Calculated properties

With revTPSS, we obtain for cesium iodate (CsIO$_{3}$) (space group R3m) an enthalpy of formation of -0.95 eV per atom. When CsIO3 (phase not stated) is measured, the formation enthalpy is -526.3 kJ/mol, or -1.091 eV/atom (298 K).

With r2SCAN+D3, we obtain for ytterbium orthovanadate (YbVO$_{4}$) (space group I4$_{1}$/amd) an enthalpy of formation of -3.09 eV per atom.

Calculations on barium manganese arsenide (BaMn$_{2}$As$_{2}$) (space group I4/mmm) with RPBE yield an enthalpy of formation of -0.69 eV per atom.

With r2SCAN+rVV10, we obtain for KCu$_{4}$AsS$_{4}$ (space group P2$_{1}$) an enthalpy of formation of -0.47 eV per atom.

Calculations on perite PbBiO$_{2}$Cl with GGA-PBEsol yield an enthalpy of formation of -1.31 eV per atom.

With optB88-vdW, we obtain for Be$_{3}$Al$_{2}$Si$_{6}$O$_{18}$ beryl an enthalpy of formation of -3.04 eV per atom. In experiments on Be3Al2Si6O18 (P6/mcc), the formation enthalpy is -9007 kJ/mol (beryl, 298 K).

Calculations on yellow-phase CsSnI3 (space group Pnma) with rVV10 yield an enthalpy of formation of -1.00 eV per atom.

With r2SCAN, corrected for spin-orbit coupling, we obtain for K$_{3}$Ta$_{2}$AsSe$_{11}$ (space group Cc) an enthalpy of formation of -0.85 eV per atom.

With PET-OMATPES (a learned potential that was trained on r2SCAN), at its own relaxed structure and not DFT's, we obtain for Sc5Pb3 (space group P63/mcm) an enthalpy of formation of -0.60 eV per atom. In the lab, Sc5Pb3 (P63/mcm) shows a formation enthalpy of -490 kJ/mol, or -0.635 eV per atom (give or take 0.03, by direct synthesis calorimetry).

Calculations on chalcopyrite copper gallium sulfide with r2SCAN+D4 yield an enthalpy of formation of -0.72 eV per atom.

Calculations on rocksalt titanium nitride (space group Fm$\bar{3}$m) with revPBE yield an enthalpy of formation of -1.55 eV per atom. In experiments on it, the formation enthalpy is -336.6 kJ/mol (face-centred cubic, 298 K).

With r²SCAN, we obtain for hexagonal Pd2Ge (space group P-62m) an enthalpy of formation of -0.51 eV per atom.

With vdW-DF2, we obtain for Co2FeGa (space group Fm-3m) an enthalpy of formation of -0.10 eV per atom. As measured, Co2FeGa (Fm-3m) has a formation enthalpy of -103.2 kJ/mol (powder, 298 K, high-temperature direct synthesis calorimetry).

With vdW-DF-cx, we obtain for monazite lanthanum phosphate an enthalpy of formation of -3.14 eV per atom. In experiments on it, the formation enthalpy is -1912.5 kJ/mol (monoclinic, 298 K).

With r²SCAN, we obtain for cesium germanium iodide (CsGeI$_{3}$) (space group R3m) an enthalpy of formation of -0.94 eV per atom.

With HSEsol, we obtain for AlB2-type lutetium diboride an enthalpy of formation of -0.75 eV per atom.